Cd2Zn3S3Se2 (R3m, No. 160), (11-20) facet, 7.9 Å thin film by PBEsol -> E_vac − E_CBM 3.88 eV
Ti2BC (P21/m, No. 11), (100) facet, 8.7 Å thin film by PBE -> E_vac − E_F 3.10 eV
GeBiSbTe4, V(Ge)^{×} in a sheet, 28-atom simulation cell, with respect to the elemental phases by PET-OMAD-S (machine-learned potential) -> energy of formation 1.40 eV
Ge2BiSbTe5 (Cm, No. 8), (010) facet, 12.3 Å thin film by TPSS (remark: doubtful: it includes the strain energy of another functional's geometry) -> surface energy per unit area 0.11 J/m2
Na2ThF6 (P-62m, No. 189), (10-10) facet, 15.6 Å thin film by PBEsol -> valence band maximum below the vacuum level 7.83 eV
Ga2NAs (R3m, No. 160) by PBEsol -> lattice constant a 3.577 angstrom, c 18.08 angstrom, density 5.680 g/cm³, mean NN distance 2.092 angstrom, minimum atomic pair distance r_min 1.948 angstrom
umangite (Cu3Se2) by PBEsol -> average volume per atom 16.9 Å³/atom [lab value: volume 17.56 Å³/atom (diffraction)]
Mg2STe (P3m1, No. 156), (11-20) facet, 6.4 Å thin film by LDA (remark: doubtful: it includes the strain energy of another functional's geometry) -> surface energy per unit area 0.51 J/m2
Ta2O5 (Cmmm, No. 65), (010) facet, 6.5 Å thin film by PBE -> E_vac − E_CBM 3.56 eV [lab value: Ta2O5 (phase not stated): electron affinity 3.2 eV]
InScZnO4 (R3m, No. 160) by PBEsol -> C13 99.75 GPa, C33 232.6 GPa, C44 51.30 GPa, Poisson's ratio (Voigt–Reuss–Hill average) 0.351, longitudinal wave velocity of the polycrystalline aggregate 6.506 km s⁻¹, v_t (polycrystal) 3.118 km s⁻¹
FeO (P42/mmc), (101) surface, 4.8 Å film by PBEsol (remark: not the ground state) -> E_vac − E_F 5.19 eV [lab value: FeO (NaCl type, Fm-3m): work function 3.85 eV]
SnSi7Ge8 (F-43m, No. 216) by r²SCAN -> average volume per atom 22.2 Å³/atom